Simulation summary

## tetragonal CsO2, (110)-plane biaxial strain: +3%
DFT-PBE results
electronic density of states near the Fermi level (within about 0.2 eV): 2.266 states/eV per atom
average Fermi velocity: 0.826 10⁵ m/s

## Zr2Ni (#140), at 1.5 GPa
DFT-PBEsol results
electronic density of states near the Fermi level (within about 0.2 eV): 1.012 states/eV per atom
directionally averaged bare plasma frequency: 3.526 eV
intraband plasma energy for polarisation parallel to the basal plane: 3.633 eV
c-axis unscreened plasma energy: 3.303 eV
ρ_0λ averaged over transport directions: 11.44 10⁻¹⁶ Ω m²
ab-plane ρ × λ: 10.93 10⁻¹⁶ Ω m²

## TiWRuIr (P4mm), on the lattice of TiWRuCu
DFT-PBE results
electronic density of states near the Fermi level (within about 0.2 eV): 1.051 states/eV per atom
average Fermi velocity: 2.801 10⁵ m/s

## NiAgCu2 (P4/mmm)
DFT-r2SCAN results
electronic density of states near the Fermi level (within about 0.2 eV): 0.496 states/eV per atom
VRH shear modulus G: 50.46 GPa
Young's modulus (Voigt–Reuss–Hill average): 136.7 GPa
C11: 196.7 GPa
C12: 128.3 GPa
C13: 144.1 GPa

## rock-salt TaC
DFT-PBE results
electronic density of states near the Fermi level (within about 0.2 eV): 0.321 states/eV per atom
average Fermi velocity: 9.445 10⁵ m/s
directionally averaged bare plasma frequency: 8.142 eV
ρ_0λ averaged over transport directions: 7.074 10⁻¹⁶ Ω m²
measured: plasma energy = 7.9 eV (fit to optical phase data)

## face-centered cubic Pd, (001)-plane biaxial strain: +2.25%
WC results
electronic density of states near the Fermi level (within about 0.2 eV): 2.105 states/eV per atom
average Fermi velocity: 2.989 10⁵ m/s
directionally averaged bare plasma frequency: 7.386 eV
intraband plasma energy for polarisation parallel to the basal plane: 7.402 eV
c-axis unscreened plasma energy: 7.356 eV
ρ_0λ averaged over transport directions: 4.150 10⁻¹⁶ Ω m²
measured: unstrained Pd (Fm-3m): plasma energy = 5.46 eV (Drude fit by eye to infrared optical constants), plasma energy = 5.5 eV, plasma energy = 6.5 eV (crystalline, Drude fit)

## NaIn2 (Fd-3m)
DFT (LDA) results
electronic density of states near the Fermi level (within about 0.2 eV): 0.462 states/eV per atom

## Li (#229), (111)-plane biaxial strain: -2.25%
DFT-PBEsol results
electronic density of states near the Fermi level (within about 0.2 eV): 0.481 states/eV per atom
average Fermi velocity: 8.289 10⁵ m/s
directionally averaged bare plasma frequency: 6.788 eV
intraband plasma energy for polarisation parallel to the basal plane: 6.832 eV
c-axis unscreened plasma energy: 6.701 eV
ρ_0λ averaged over transport directions: 9.199 10⁻¹⁶ Ω m²
measured: unstrained Li (Im-3m): plasma energy = 6.4 eV (by fitting optical data), plasma energy = 6.4 eV (Drude fit to optical data)

## L12 YPt3, (001)-plane biaxial strain: -1%
DFT-PBE results
electronic density of states near the Fermi level (within about 0.2 eV): 0.719 states/eV per atom
average Fermi velocity: 3.926 10⁵ m/s
strain energy E_s: 2.676 meV/atom
avg. in-plane stress (+ = tension): -2.553 GPa

## Ti2InC MAX phase, +2% (0001) biaxial strain, out-of-plane dimension fixed
DFT-r2SCAN results
electronic density of states near the Fermi level (within about 0.2 eV): 0.299 states/eV per atom
strain energy E_s: 13.43 meV/atom
avg. in-plane stress (+ = tension): 6.845 GPa

## NiAl (#123), lattice fixed to that of TiAl
vdW-DF results
electronic density of states near the Fermi level (within about 0.2 eV): 0.703 states/eV per atom
average Fermi velocity: 4.388 10⁵ m/s
maximum local spin moment: 0.000 Bohr magnetons

## Cu2PdH2 (#139), lattice fixed to that of Li2PdH2
DFT-PBE results
electronic density of states near the Fermi level (within about 0.2 eV): 0.224 states/eV per atom

## B2 ScCu
AM05 results
electronic density of states near the Fermi level (within about 0.2 eV): 0.674 states/eV per atom
average Fermi velocity: 4.852 10⁵ m/s

## Pb2ZnSe2Te (#139)
DFT (LDA) results
electronic density of states near the Fermi level (within about 0.2 eV): 0.119 states/eV per atom
VRH shear modulus G: 22.74 GPa
Young's modulus (Voigt–Reuss–Hill average): 60.28 GPa
C11: 94.55 GPa
C12: 50.40 GPa
C13: 23.92 GPa

## Ti3AlB (#221)
DFT-PBE results
electronic density of states near the Fermi level (within about 0.2 eV): 0.612 states/eV per atom

## VTaCO (#187)
DFT-PBEsol results
electronic density of states near the Fermi level (within about 0.2 eV): 0.662 states/eV per atom
average Fermi velocity: 3.129 10⁵ m/s

## beta′-AuZn
DFT-PBEsol results
electronic density of states near the Fermi level (within about 0.2 eV): 0.238 states/eV per atom
average Fermi velocity: 14.52 10⁵ m/s
directionally averaged bare plasma frequency: 9.466 eV
ρ_0λ averaged over transport directions: 8.184 10⁻¹⁶ Ω m²

## rock-salt ZnSe
PW91 results
remark: doubtful
electronic density of states near the Fermi level (within about 0.2 eV): 0.284 states/eV per atom

## rock-salt ScS (Fm-3m), +1.6% uniaxial strain along [001]
optB86b-vdW results
electronic density of states near the Fermi level (within about 0.2 eV): 0.521 states/eV per atom
average Fermi velocity: 7.247 10⁵ m/s
directionally averaged bare plasma frequency: 6.696 eV
intraband plasma energy for polarisation parallel to the basal plane: 6.753 eV
c-axis unscreened plasma energy: 6.581 eV
ρ_0λ averaged over transport directions: 8.464 10⁻¹⁶ Ω m²

## rock-salt HfC (Fm-3m), -1% biaxial strain in the (110) plane
DFT-r2SCAN results
electronic density of states near the Fermi level (within about 0.2 eV): 0.124 states/eV per atom
directionally averaged bare plasma frequency: 3.650 eV
ρ_0λ averaged over transport directions: 28.33 10⁻¹⁶ Ω m²
strain energy E_s: 4.492 meV/atom
avg. in-plane stress (+ = tension): -5.870 GPa

## B1 HfN
DFT-PBE results
electronic density of states near the Fermi level (within about 0.2 eV): 0.310 states/eV per atom
average Fermi velocity: 10.70 10⁵ m/s
VRH shear modulus G: 159.5 GPa
Young's modulus (Voigt–Reuss–Hill average): 400.3 GPa
C11: 594.1 GPa
C12: 111.0 GPa
measured: shear modulus = 202 GPa (cubic), Young's modulus = 530 GPa (fcc), C11 = 679 GPa (rock salt), C12 = 119 GPa (rock salt)

## B2 RuAl (Pm-3m)
vdW-DF-cx results
electronic density of states near the Fermi level (within about 0.2 eV): 0.780 states/eV per atom
average Fermi velocity: 5.644 10⁵ m/s
directionally averaged bare plasma frequency: 7.803 eV
ρ_0λ averaged over transport directions: 5.610 10⁻¹⁶ Ω m²

## CdZnO2 (#141)
DFT-PBEsol results
electronic density of states near the Fermi level (within about 0.2 eV): 0.018 states/eV per atom

## hcp Mg (P63/mmc)
DFT-PBEsol results
electronic density of states near the Fermi level (within about 0.2 eV): 0.412 states/eV per atom
average Fermi velocity: 9.920 10⁵ m/s
directionally averaged bare plasma frequency: 7.688 eV
intraband plasma energy for polarisation parallel to the basal plane: 7.550 eV
c-axis unscreened plasma energy: 7.957 eV
ρ_0λ averaged over transport directions: 9.650 10⁻¹⁶ Ω m²

## AlB2-type ScB2 (P6/mmm)
DFT-r2SCAN results
electronic density of states near the Fermi level (within about 0.2 eV): 0.281 states/eV per atom
average Fermi velocity: 6.309 10⁵ m/s
directionally averaged bare plasma frequency: 5.569 eV
intraband plasma energy for polarisation parallel to the basal plane: 5.698 eV
c-axis unscreened plasma energy: 5.303 eV
ρ_0λ averaged over transport directions: 10.62 10⁻¹⁶ Ω m²

## TiVC2 (P4/mmm)
DFT-PBEsol results
electronic density of states near the Fermi level (within about 0.2 eV): 0.415 states/eV per atom
average Fermi velocity: 4.402 10⁵ m/s
VRH shear modulus G: 214.2 GPa
Young's modulus (Voigt–Reuss–Hill average): 517.4 GPa
C11: 569.1 GPa
C12: 186.9 GPa

## antiperovskite MgCNi3, -3.6% (001) biaxial strain, out-of-plane dimension fixed
DFT-PBEsol results
electronic density of states near the Fermi level (within about 0.2 eV): 0.817 states/eV per atom
directionally averaged bare plasma frequency: 3.568 eV
intraband plasma energy for polarisation parallel to the basal plane: 3.582 eV
c-axis unscreened plasma energy: 3.541 eV
ρ_0λ averaged over transport directions: 10.25 10⁻¹⁶ Ω m²
ab-plane ρ × λ: 10.37 10⁻¹⁶ Ω m²
measured: unstrained MgCNi3 (Pm-3m): plasma energy = 2.11 eV (polycrystal, 300 K, Drude-Lorentz fit to infrared conductivity)

## rock-salt ZrN (#225), at 5 GPa
DFT-PBEsol results
electronic density of states near the Fermi level (within about 0.2 eV): 0.317 states/eV per atom
average Fermi velocity: 10.58 10⁵ m/s
VRH shear modulus G: 164.9 GPa
Young's modulus (Voigt–Reuss–Hill average): 416.3 GPa
C11: 632.7 GPa
C12: 121.0 GPa
measured: ZrN (cubic rocksalt, Fm-3m) at ambient pressure: shear modulus = 157 GPa; ZrN (fcc, Fm-3m) at ambient pressure: Young's modulus = 510 GPa; ZrN (rock salt, Fm-3m) at ambient pressure: C11 = 471 GPa, C12 = 88 GPa

## Al (Fm-3m)
DFT-PBE results
electronic density of states near the Fermi level (within about 0.2 eV): 0.388 states/eV per atom
average Fermi velocity: 14.99 10⁵ m/s
VRH shear modulus G: 32.40 GPa
Young's modulus (Voigt–Reuss–Hill average): 85.45 GPa
C11: 115.3 GPa
C12: 60.24 GPa
measured: shear modulus = 26 GPa (bulk), Young's modulus = 68.9 GPa (wire), C11 = 106.8 GPa (fcc, 298 K), C12 = 61.3 GPa (fcc)

## Mo2RuCu (#99)
DFT-r2SCAN results
electronic density of states near the Fermi level (within about 0.2 eV): 0.943 states/eV per atom
average Fermi velocity: 2.697 10⁵ m/s
directionally averaged bare plasma frequency: 4.142 eV
intraband plasma energy for polarisation parallel to the basal plane: 4.104 eV
c-axis unscreened plasma energy: 4.218 eV
ρ_0λ averaged over transport directions: 9.897 10⁻¹⁶ Ω m²

## Rh2CuAl (P4/mmm)
DFT (LDA) results
electronic density of states near the Fermi level (within about 0.2 eV): 0.986 states/eV per atom
average Fermi velocity: 2.759 10⁵ m/s
VRH shear modulus G: 92.35 GPa
Young's modulus (Voigt–Reuss–Hill average): 244.9 GPa
C11: 392.2 GPa
C12: 115.0 GPa

## Ta2RhCu (#139)
DFT-PBE results
electronic density of states near the Fermi level (within about 0.2 eV): 0.809 states/eV per atom
average Fermi velocity: 4.548 10⁵ m/s